Simulation summary

TlTe (Fm-3m)
functional: r2SCAN+rVV10
formation energy: -0.2 eV per atom
expt.: TlTe (I4/mcm): formation enthalpy = -45 kJ/mol (at 298 K, by electromotive force measurements)

BAs3O6 (P21, No. 4)
functional: DFT-r2SCAN
net spin moment: 0.0 μ_B/atom

orthorhombic perovskite thallium calcium chloride (Pnma, No. 62)
functional: DFT-HSE06
theoretical minimum vertical gap between the valence and conduction bands: 4.64 eV

V5MnO12 (Pm, No. 6)
functional: r2SCANh
calculated density: 4.81 g cm⁻³
energy relative to competing phases: 27 meV per atom

SnTi3Ba2O9 (Pmm2, No. 25)
functional: DFT-r2SCAN
formation energy: -3.1 eV per atom

ζ-vanadium pentoxide
functional: DFT-r2SCAN
calculated density: 3.46 g cm⁻³
cohesive energy: 5.79 eV per atom
expt.: V2O5 (Pmmn): density = 3.35 g/cm³ (298 K), cohesive energy = 5.56 eV per atom

Ta2Li2OSeF8 (P4/n, No. 85)
functional: r2SCANh
formation energy: -3.1 eV per atom

Ca2BiNbO6 (P21/c)
functional: DFT-r2SCAN
theoretical electronic band gap: 2.3 eV

Pt6HfO8 (Fm-3m), (311) surface
functional: DFT-r2SCAN
remark: may be polar
E_surf: 1.5 J m⁻²

Al2KGeAs (P-3m1, No. 164), temperature: 300
functional: r2SCAN+rVV10
c-axis κ_lat at 300 K from first-principles Boltzmann transport (r²SCAN): 2.37 W m-1 K-1

CuSi4O8N2Cl (P21/m, No. 11)
functional: r2SCAN+rVV10
bulk modulus B_0: 44 GPa

VMg2P3N8 (R3, No. 146)
functional: DFT-HSE06
theoretical electronic band gap: 3.1 eV

GaNbO4 (gallium niobate) (C2/m, No. 12)
functional: r2SCAN+rVV10
calculated density: 5.06 g cm⁻³
energy relative to competing phases: 22 meV per atom
cohesive energy: 6.11 eV per atom

Sn2SbSe (R-3m)
functional: r2SCAN+rVV10
degree of current spin polarization (negative when minority-spin dominated): 0.00 %
RMS Fermi velocity v_F,rms: 7.74 10⁵ m/s
minimum plasma frequency over all directions: 6.10 eV
resistivity scaling figure of merit ρ_0 × λ: 10.6 10⁻¹⁶ Ω m²
ρλ figure of merit along the optimum axis: 10.4 10⁻¹⁶ Ω m²
ρλ figure of merit along the least favorable axis: 11.2 10⁻¹⁶ Ω m²

Pb3Ti5 (Cmcm, No. 63)
functional: DFT-r2SCAN
calculated density: 8.93 g cm⁻³
energy relative to competing phases: 42 meV per atom
cohesive energy: 4.09 eV per atom
DOS(E_F): 0.65 per eV per atom

RuCoSi2 (P21, No. 4), gap: HSE06, wavelength: 193, period: 100, width: 30, height: 150
functional: r2SCAN with the gap of HSE06, with independent particles
film refractive index at 193 nm: 2.86
film k at 193 nm: 2.32

CuCoSi4 (R-3m, No. 166), spin-orbit: if heavy
functional: anisotropic Eliashberg theory in r2SCAN
r2SCAN superconducting critical temperature from the anisotropic Eliashberg equations with any spin–orbit coupling (SOC) correction applied: 0.7 K

CmTiMoO6 (Pna21, No. 33)
functional: r2SCAN+U
lowest optical phonon frequency at Γ: 60 1/cm

Sn2BiO6 (P42/mnm, No. 136)
functional: DFT-r2SCAN
formation energy: -1.5 eV per atom

(118) Zr2Si3 surface (I-4m2, No. 119)
functional: DFT-r2SCAN
E_surf: 1.6 J m⁻²

HgBaGeTe4 (Ama2, No. 40), temperature: 300
functional: DFT-HSE06
largest eigenvalue of the κ_l tensor at 300 K (HSE06 + BTE): 0.59 W m-1 K-1
HSE06-BTE average κ_lat at 300 K with no isotope scattering: 0.53 W m-1 K-1
Γ_4ph/Γ_total of heat-carrying modes (300 K, BTE, HSE06): 13.1 %
cutoff MFP giving half of the total lattice thermal conductivity at 300 K by the BTE with the HSE06 hybrid functional: 27.7 nm
lattice contribution to the a-axis thermal conductivity at 300 K (HSE06 + BTE): 0.42 W m-1 K-1
κ_lat along the b axis at 300 K from the phonon Boltzmann equation in HSE06: 0.57 W m-1 K-1

AlGa2As3 (P3m1, No. 156)
functional: HSEsol
volume: 22 A^3/atom

WCu2PbO6 (Cmcm, No. 63)
functional: r2SCAN+U
shear modulus G: 34 GPa
Young's modulus E: 89 GPa

Ti4O5 (I4/m, No. 87)
functional: r2SCAN+U
formation energy: -2.9 eV per atom